DFT results

BaCa5Ga2O2 (I4/mmm) / vdW-DF3-opt1 (remark: doubtful: the cell and its end members may not have kept one structure) / energy of mixing from Ca3GaO and Ba3GaO in the Pm-3m structure 29.30 meV/atom
Mo6RuAg (Pm-3) / r2SCAN+D3(BJ)-ATM / density of states within about 0.2 eV of the Fermi level 1.147 states/eV per atom
MgAgCl3 (R-3) / LDA / static dielectric constant 8
zinc-blende CoN / PET-OMAD-S (machine-learned potential) (remark: without LO-TO splitting) / highest zone-center phonon 622 cm⁻¹
V6AlSn (Amm2) / TM / formation energy -0.2 eV per atom
AgCNS (C2/c) / GAM / mean electronic relative permittivity 4.323 / long-wavelength refractive index (mean over directions) 2.079
CrPdFe4 (F-43m) / GGA-PBEsol (remark: doubtful) / bulk modulus 184 GPa
Cs3TaSe2Po2 (Fmm2) / GGA-PBEsol / lowest optical phonon at the zone centre (negative if imaginary) 26.07 cm⁻¹ / mean electronic relative permittivity 4.603 / long-wavelength refractive index (mean over directions) 2.146
HfS (P63/mmc) / PET-MAD-S 1.6 (machine-learned potential) / highest zone-centre vibration of the computed cell 368.6 cm⁻¹
Ge3Si2 (R-3m), +3% biaxial strain in the (0001) plane / Tersoff (force field) (remark: without LO-TO splitting) / highest zone-center phonon 459 cm⁻¹
GaAl2BAs4 (P3m1) / GFN1-xTB (tight binding) / volume 20 Å³ per atom
GeSn2S6 (R-3) / HSE06+D3(BJ) / calculated smallest direct gap 2.201 eV / hole mass (harmonic mean over directions) 0.935 m_e / shear modulus (Hill average) 28.91 GPa / Young's modulus (Hill average) 71.32 GPa / elastic constant C11 158.3 GPa / elastic constant C12 42.27 GPa
K4STe (R-3m) / HSE / calculated band gap 2.8 eV
LiF (P63/mmc) / GGA-PBEsol (remark: without LO-TO splitting) / highest zone-center phonon 429 cm⁻¹; vs experiment: LiF (Fm-3m): highest zone-centre phonon = 305.2 cm⁻¹
Ga2PSb (R3m) / optB86b-vdW / volume 25 Å³ per atom
B4P2AsSb (P-4m2) / GGA-PBEsol / hole mass (harmonic mean over directions) 0.249 m_e / shear modulus (Hill average) 126.0 GPa / Young's modulus (Hill average) 292.2 GPa / elastic constant C11 329.4 GPa / elastic constant C12 25.00 GPa
Ba2Cu3O5 (Cmmm) / GGA-PBEsol / density of states within about 0.2 eV of the Fermi level 0.331 states/eV per atom / shear modulus (Hill average) 47.04 GPa / Young's modulus (Hill average) 122.7 GPa / Poisson's ratio (Hill average) 0.305 / longitudinal speed of sound in a polycrystal 5.198 km/s / transverse speed of sound in a polycrystal 2.756 km/s
Cs2LiAg3Cl4I2 (P1) / r²SCAN / density 4.148 g/cm³ / mean distance to the nearest neighbour 2.703 Å / lattice constant a 5.939 Å / lattice constant b 7.759 Å / lattice constant c 9.074 Å / mean distance from Li to its 2 nearest neighbours 2.271 Å
Pb2CdI6 (P-31m), -1.5% biaxial strain parallel to (0001) / r2SCAN+D3(BJ) / energy relative to the unstrained cell 2.051 meV/atom / mean in-plane stress, positive in tension -0.541 GPa
AlSCl (P21/m) / r2SCAN+D3(BJ) / volume 24 Å³ per atom
Lu2YAlO6 (R-3) / LDA / electron effective mass 0.46 electron masses
InB3N4 (P-43m) / SevenNet-0 (machine-learned potential) / shear modulus (Hill average) 90.46 GPa / Young's modulus (Hill average) 248.1 GPa / elastic constant C11 425.6 GPa / elastic constant C12 268.2 GPa / elastic constant C44 99.30 GPa / Poisson's ratio (Hill average) 0.371
SrAg2Te2 (I4/mmm) / GGA-PBEsol / bulk modulus 50 GPa
BaCa4O5 (C2/m) / GGA-PBEsol (remark: without LO-TO splitting) / highest zone-center phonon 470 cm⁻¹
K6S2Se (I4/mmm) / GGA-PBEsol / electron effective mass 0.34 electron masses
Ta2MoSe4Te2 (P3m1), ε_[11-20] = -1.2%, uniaxial / LDA / density of states within about 0.2 eV of the Fermi level 0.677 states/eV per atom
Cd3Zn2SSe4 (R3m) / SevenNet-l3i5 (machine-learned potential) (remark: without LO-TO splitting) / highest zone-center phonon 264 cm⁻¹
NbIrCo (P63/mmc), at p = 8 GPa / r²SCAN / lowest optical phonon at the zone centre (negative if imaginary) 118.8 cm⁻¹
Hf3Ge3N8 (R-3m), -3% biaxial strain in the (11-20) plane / GGA-PBEsol / lowest optical phonon at the zone centre (negative if imaginary) 71.39 cm⁻¹ / mean electronic relative permittivity 8.546 / long-wavelength refractive index (mean over directions) 2.923
CuSiSO2 (Pmc21), at p = 4 GPa / AM05+U+SOC / density of states within about 0.2 eV of the Fermi level 0.286 states/eV per atom / largest spin moment on one atom 0.235 μB / largest orbital moment on one atom, in size 0.041 μB
Pd3PtTe4 (C2/m) / r²SCAN / volume 22 Å³ per atom
Be4Te3Se (Amm2) / GGA-PBEsol (remark: without LO-TO splitting) / highest zone-center phonon 527 cm⁻¹